How well do first-principles methods describe SmAu3Al7 (R-3c)?

Volume. Calculations give 18.04 Å³/atom with r2SCAN meta-GGA. Measurements give 17.86 Å³/atom (diffraction).